First-principles data

Nb3V3C5N in P4/mmm | r²SCAN+D3(BJ) | atomic volume 10.1 Å3/atom
C15 NbCr2 in Fd-3m, -0.8% uniaxial strain along [001] | MS-B86bl | atomic volume 13.6 Å3/atom; vs experiment: unstrained NbCr2 (Fd-3m): volume = 14.13 Å³/atom (diffraction)
SrAg2Te2 in P-3m1 | evGW0@PBEsol | calculated Eg 1.67 eV
Fr2CdH4 in I4/mmm, +1.8% shear strain between [001] and [110] | HSE | calculated Eg^dir 2.582 eV | E_strain 0.109 meV atom⁻¹ | shearing stress (τ) 0.103 GPa
SnSi7 in Cmm2 | GGA-PBEsol | atomic volume 22.8 Å3/atom
RhAgCu2 in Pmm2 | HSE | ΔHf 0.17 eV/atom
Cd3ZnSe3Te in Pm, (010)-plane biaxial strain: -0.8% | GGA-PBEsol | atomic volume 27.8 Å3/atom
Rh2CuSn in I4/mmm | optPBE-vdW | D(E) averaged from about 0.4 eV below to about 0.4 eV above EF 0.512 states/eV per atom
MgZn3Zr4Rh4 in I4mm, uniaxial [001] strain of -2.4% | optB88-vdW | D(E) averaged from about 0.4 eV below to about 0.4 eV above EF 0.617 states/eV per atom
BaCa3Zn4Ge4 in C2/m | r²SCAN | average distance d_avg from Ba to the 12 nearest atoms 3.403 Å | average distance d_avg from Ca to the 12 nearest atoms 3.265 Å
TiNbMoCu in F-43m, (001)-plane biaxial strain: -0.5% | HSEsol | atomic volume 15.0 Å3/atom
TaRuIrAl in Pmmm | HSE (remark: doubtful: it includes the strain energy of another functional's geometry) | ΔHf -0.83 eV/atom
BaSrGe in F-43m, on the lattice of BaSrSi | LC-ωPBE (remark: doubtful) | calculated Eg^dir 4.552 eV
BaHgGa2Al in I-4m2 | PET-MAD-S 1.6 (machine-learned potential) | VRH shear modulus G 31.53 GPa | modulus of elasticity (Hill average) 77.81 GPa | elastic stiffness coefficient c11 84.56 GPa | elastic stiffness coefficient c12 22.89 GPa | elastic stiffness coefficient c13 35.17 GPa | elastic stiffness coefficient c33 84.01 GPa
HfV3CN2 in Imm2 | MACE-MPA-0 (machine-learned potential) (remark: without LO-TO splitting) | top zone-centre optical mode 702 1/cm
FeNi2HgN in P4/mmm | SevenNet-l3i5 (machine-learned potential) | atomic volume 11.6 Å3/atom